Calculated properties

| crystal | space group | case | experiment | method | remark | result |
|---|---|---|---|---|---|---|
| Mg2HfO4(0001) | R-3m | - | - | r2SCAN+rVV10 | from the mean of two faces 1.9 eV apart | ionisation potential from a semi-local functional 6.51 eV; semilocal electron affinity χ = E_vac − EC 1.89 eV |
| Nb6I13F | Aea2 | - | - | r2SCAN+rVV10 | - | shear modulus 10 GPa; modulus of elasticity 25 GPa |
| Ba3Ta6Si4O26 | P-62m | - | volume 13.91 Å³/atom (diffraction) | BEEF-vdW | - | mean atomic volume 14.4 Å³ per atom |
| La3BiS3 | P213 | - | - | r2SCAN+rVV10 | - | theoretical density 6.41 g cm⁻³; ΔE vs. competing phases 84 meV per atom; E_coh per atom 5.60 eV per atom |
| Sc3C2 | P2/m | - | - | r2SCAN | - | shear modulus 66 GPa; modulus of elasticity 163 GPa |
| Zr2Cu2Ga3 | Cmcm | - | - | r2SCAN | - | ΔHf -0.51 eV per atom |
| K2Zn3H8 | P4bm | - | - | HSE06 | - | calculated band gap 3.59 eV |
| Cu12Al13SiO27F | Pm | - | - | r2SCAN+U+rVV10 | - | ΔHf -2.45 eV per atom |
| β-ZrSi | Cmcm | (111) surface | - | r2SCAN | on (111), nearest to Zr | r2SCAN final-state (FS) energy of NH3 split into neighbouring adsorbates -1.03 eV |
| Li6Cd2ZnSi3Se12 | Pmn21 | (010) surface, against: water | - | r2SCAN+rVV10 | - | ionisation potential from a semi-local functional 5.83 eV; semilocal electron affinity χ = E_vac − EC 3.35 eV |
| Zr3Ni | Pnma | (121) surface, no spin | - | r2SCAN | - | surface formation energy 1.88 J m-2 |
| MgFe2O3 | C2/c | gap: HSE06, wavelength: 589, thickness: 500 | - | r2SCAN+U with independent particles and HSE06's gap | - | variation of the optical absorption onset with polarisation 0.11 eV; optical absorption coefficient α at 589 nm 0.00 per μm; photovoltaic efficiency limit for an absorber thickness of 500 nm 1.2 %; independent-particle electronic dielectric constant 4.15 |
| Cu2MgSiTe3S | Cm | - | - | DD-RSH-CAM with spin-orbit coupling | - | calculated band gap 1.84 eV |
| Pb2Si23O47(O2) | P1 | - | - | derived from HSE06, and from the study of self-trapping (r2SCAN, with the carrier's self-interaction removed) | - | calculated bandgap minus the depth of the self-trapped hole (STH) level 1.66 eV |
| Sr7CuPd8F48 | P-1 | - | - | HSE06 | - | mean atomic volume 16.2 Å³ per atom |
| gamma-Ca2SiO4 | Pnma | site: Ca1 | - | an estimate of Ce³⁺'s light (r2SCAN+U ΔSCF and a learned potential's force constants) | - | estimated Stokes shift of the Ce³⁺ emission 0.47 eV; estimated FWHM of each of the two Ce³⁺ emission bands at 300 K 284 meV |
| Ti3W2C4N(10-10) | P63mc | - | - | RPBE | - | N adsorption energy (RPBE) -0.63 eV |
| SrCaCuO2I2 | P4nc | - | - | r2SCAN+U+rVV10 | - | ΔHf -2.00 eV per atom |
| Zn3TeO4F4(010) | P2/c | - | - | band alignment in G0W0 (on r2SCAN's bands) | about 0.3 eV more on a face of like energy | G₀W₀ ionisation potential (IP) 9.61 eV; G0W0 electron affinity of the most stable surface 5.20 eV |
| Hf3ZrC4 | Pm-3m | - | - | r2SCAN | - | ΔHf -1.06 eV per atom |
| trirutile Al2TeO6(110) | - | - | - | r2SCAN+rVV10 | - | ionisation potential from a semi-local functional 8.47 eV; semilocal electron affinity χ = E_vac − EC 5.37 eV |
| (NH4)6Tl3Mg8OsF27 | R-3 | - | - | the study of doping limits (r2SCAN, against HSE06's band edges) | - | E_CBM − E_pin for n-type doping 6.69 eV |
| LiIrPt3Zn3 | R-3m | - | - | r2SCAN | - | magnetic moment 0.00 μ_B/atom |
| Na14LiCuSi16O16N16 | P1 | no spin | - | r2SCAN | - | ΔHf -1.87 eV per atom |
| Ga8BiAs7 | F-43m | - | - | r2SCAN+rVV10 | - | magnetic moment 0.00 μ_B/atom |
| gasparite-(La) (LaAsO4) | - | - | - | HSE06 | - | magnetic moment 0.00 μ_B/atom |
| α-VO(SO4) | P4/n | - | - | r2SCAN+U | - | bulk modulus K 51 GPa |
| Zn2I3F | Cmc21 | - | - | HSE06 | - | mean atomic volume 38.3 Å³ per atom |
| GaAlO3(100) | P21/m | - | - | the study of adsorption in BEEF-vdW (on RPBE's structures) | - | standard deviation of the fluorine adsorption energy over the BEEF-vdW ensemble 0.28 eV |
| CsAlAs2Se5 | P1 | - | - | HSE06 | - | calculated band gap 2.24 eV |
| MnBe2P2 | P-3m1 | - | - | r2SCAN | - | maximum magnetic moment on an individual atom 4.26 μ_B; magnetization 0.00 T; energy of the lowest non-ferromagnetic order relative to the ferromagnetic state -56 meV per magnetic atom |
| W3ReGa2C(100) | Fd-3m | - | - | PBEsol | - | surface formation energy 2.23 J m-2 |